First-principles data

W3MoO12 [I4mm] by HSE06@PBE → theoretical direct band gap 2.024 eV
Hf3Mg2O8 [P63mc] by r2SCAN+rVV10 → theoretical direct band gap 5.050 eV
orthorhombic NaTaO3 [Pnma] by HSE06@PBE → theoretical direct band gap 4.512 eV [experiment: band gap = 4.0 eV (perovskite, powder, solid-state synthesis at 850 °C)]
SiO2 [C2/c], -3% uniaxial strain along [001] by PBE → theoretical direct band gap 5.606 eV [experiment: unstrained SiO2 (P42/mnm): optical gap = 8.75 eV (single crystal, 290 K, optical absorption threshold)]
tin nitride [I-43d] by PBEsol → theoretical direct band gap 0.295 eV [experiment: Sn3N4 (γ, spinel, Fd-3m): band gap = 1.55 eV]
ordered Al0.75Ga0.25N [P3m1], pressurized to 3 GPa by HSE06@PBE → theoretical direct band gap 4.587 eV [experiment: Al0.75Ga0.25N (alloy, wurtzite, P63mc): band gap = 5.25 eV (film, 300 K, deep-UV photoluminescence)]
TiGeO4 [Cmmm] by r²SCAN → theoretical direct band gap 1.688 eV
delafossite copper aluminum oxide [R-3m] by HSE03+SOC → theoretical direct band gap 3.784 eV
lithium oxide [Fm-3m], pressurized to 1.5 GPa by GW (G0W0 from PBEsol) → theoretical direct band gap 8.088 eV
delafossite AgAlO2 [R-3m] by r²SCAN → theoretical direct band gap 2.437 eV
monoclinic potassium hexachlorostannate, under biaxial strain of +2.4% in the (010) plane by HSE06@PBE → theoretical direct band gap 4.257 eV
shandite-type SnInCo3S2 by GW (G0W0 from PBE) → theoretical direct band gap 0.617 eV
PbGe3Si2N8 [Pm], -1.2% [010] uniaxial strain by PBE0@PBE → theoretical direct band gap 3.110 eV
wurtzite GaP [P63mc] by HSE06@PBE → theoretical direct band gap 2.139 eV [experiment: GaP (P63mc): band gap = 2.19 eV (nanostructure, film, 10 K, photoluminescence excitation)]
HgMg5S3Te3 [P3m1] by LDA → theoretical direct band gap 0.421 eV
ordered Sc0.5Ga0.5N [R-3m], under biaxial strain of -0.5% in the (0001) plane by HSE06 → theoretical direct band gap 4.242 eV
cubic calcium titanate [Pm-3m] by HSE06 → theoretical direct band gap 3.717 eV [experiment: CaTiO3 (orthorhombic perovskite, Pnma): smallest direct gap = 3.5 eV (Gamma-Gamma, approximate)]
tetragonal barium titanate by PBEsol0 → theoretical direct band gap 4.284 eV [experiment: smallest direct gap = 3.13 eV (tetragonal, single crystal, 298 K, from k^2 extrapolation, optical absorption edge)]
γ-magnesium orthosilicate, under biaxial strain of -3% in the (001) plane by HSE06+D3(BJ) → theoretical direct band gap 7.146 eV [experiment: unstrained Mg2SiO4 (forsterite, Pnma): band gap = 8.7 eV (300 K, normal-incidence specular reflectance)]
Hf2LuCsO6 [Pmm2] by RPBE → theoretical direct band gap 4.490 eV
HfZrSnS6, sheet, -1.2% biaxial strain in its plane by HSE06 → theoretical direct band gap 2.093 eV
ordered Sn0.5Ge0.5S2 [P2/m], [010], [001] shear strain component = +6.75% by HSE06@PBE → theoretical direct band gap 1.665 eV
ZrSSe, ultrathin sheet, lattice parameters set to PtSSe values by HSE06 → theoretical direct band gap 2.007 eV
InCaRbP2 [P-4m2] by PBE0@PBE → theoretical direct band gap 2.312 eV
germanium disulfide-II by PBE+D3(BJ) → theoretical direct band gap 2.494 eV
In6TeSe2S3 [Cm], uniaxial ε_[100] = -3.6%, ε⊥ = 0 by HSE06@PBE → theoretical direct band gap 1.269 eV
TaBiCs4Cl12 [P-3m1] by PBEsol → theoretical direct band gap 1.218 eV
VNbTa2O10 [Pmm2] by PBE0 → theoretical direct band gap 3.688 eV
lonsdaleite silicon by PBE0 → theoretical direct band gap 2.493 eV [experiment: Si (Fd-3m): smallest direct gap = 3.4 eV (298 K, at Γ)]
Al2Sc2Y3N7 [R3m], under biaxial strain of -1.5% in the (0001) plane by LDA (remark: doubtful: the gap is so narrow that the bands may be crossed or inverted) → theoretical direct band gap 0.724 eV
AlGaIn2O6 [R3] by LDA → theoretical direct band gap 1.956 eV
Cd3Be2S4Te [I-4m2] by r²SCAN → theoretical direct band gap 1.242 eV